Formula  Space group  Case  Theory  Remark  Result  observed
In2PI  P-6m2  -  rev-vdW-DF2  -  volume 38.1 Å³/atom  -
InGa2AlO6  R3  -  DFT-PBE  -  hole mass (harmonic mean over directions) 1.652 m_e  -
Mn2P2S3Se3  R3  (0001)-plane biaxial strain: +3%  DFT-PBE  -  calculated smallest direct gap 1.108 eV  -
cubic TaC  -  -  r2SCAN+rVV10  -  calculated band gap 0.00 eV  -
half-Heusler MnPtSn  -  -  DFT (LDA)  -  net moment 1.21 μB/atom  saturation moment per atom 1.17 μB (C1b)
Mg2ZnO3  P-3m1  +0.8% axial strain in the [0001] direction  DFT-r2SCAN  -  lowest optical phonon at the zone centre (negative if imaginary) 138.8 cm⁻¹; mean electronic relative permittivity 3.463; long-wavelength refractive index (mean over directions) 1.861; birefringence (extraordinary less ordinary index) -0.012  -
V6PtPd  Pm-3  -  DFT-PBEsol  -  volume 13.4 Å³/atom  -
Heusler MnCo2Si  Fm-3m  -  SevenNet-l3i5 (machine-learned potential)  -  energy of formation -0.46 eV/atom  formation enthalpy -169 kJ/mol, or -0.439 eV per atom (at 298 K, by direct synthesis calorimetry)
PdAuSb  P4/nmm  -  MACE-MPA-0 (machine-learned potential)  -  volume 21.7 Å³/atom  -
IrPtSi2  Pmm2  -  PET-OMat-S (machine-learned potential)  without LO-TO splitting  top optical phonon 396 cm-1  -
Bi2Sb4Se6Te3  -  sheet, +2.4% biaxial strain in its plane  GLLB-SC  -  hole mass (harmonic mean over directions) 1.064 m_e  -
Si2CGe  Cm  (001)-plane biaxial strain: +1%  DFT-PBEsol  -  energy relative to the unstrained cell 1.844 meV/atom; mean in-plane stress, positive in tension 2.199 GPa; density of states within about 0.4 eV of the Fermi level 0.111 states/eV per atom  -
Al2O3  R-3  sheared by +1.5% between the [1-100] and [0001] axes  B3LYP  -  calculated smallest direct gap 8.117 eV  unstrained Al2O3 (α, R-3c): band gap 8.8 eV (direct)
Ga2Al4As3Sb3  Cm  (100)-plane biaxial strain: -0.75%  DFT-PBEsol  -  longest distance from Sb to its first shell of neighbours 2.661 Å; strain normal to the (100) plane 0.738 %  -
NbMoN2  P-6  -  PW91  -  energy of formation -0.92 eV/atom  -
InYAl2N4  P-42m  -  PET-OMAD-S (machine-learned potential)  -  volume 13.3 Å³/atom  -
Mg2Zn2SeTe3  R3m  -  DFT-PBE  -  hole mass (harmonic mean over directions) 0.277 m_e  -
MgZn2HgSe4  Pmm2  (001)-plane biaxial strain: -1%  MACE-MPA-0 (machine-learned potential)  -  energy relative to the unstrained cell 0.824 meV/atom; mean in-plane stress, positive in tension -0.508 GPa  -
InP  -  -  DFT-PBEsol  -  shear modulus (Hill average) 32.27 GPa; Young's modulus (Hill average) 83.45 GPa; elastic constant C11 94.87 GPa; elastic constant C12 53.21 GPa; elastic constant C44 43.29 GPa  shear modulus 34 GPa, Young's modulus 89 GPa, C11 102.2 GPa (zinc-blende, single crystal, 298 K, average of three measurements, ultrasound velocity), C12 57.6 GPa (single crystal, 298 K), C44 46 GPa
NaInF4  R-3m  -  DFT-PBE  -  elastic constant C13 30.05 GPa; elastic constant C33 70.07 GPa; elastic constant C44 24.20 GPa; Poisson's ratio (Hill average) 0.322; longitudinal speed of sound in a polycrystal 4.422 km/s; transverse speed of sound in a polycrystal 2.267 km/s  -
YPtIn  P-62m  -  LAK  doubtful: it includes the strain energy of another functional's geometry  energy of formation -1.10 eV/atom  -
HfCl4  P2/c  -  DFT (LDA)  -  mean electron mass 2.05 m_e  -
cubic BaCrO3  -  -  MS2  not the ground state  volume 11.9 Å³/atom  -
LaTaO4  Cmmm  -  DFT-r2SCAN  -  hole mass (harmonic mean over directions) 1.308 m_e  -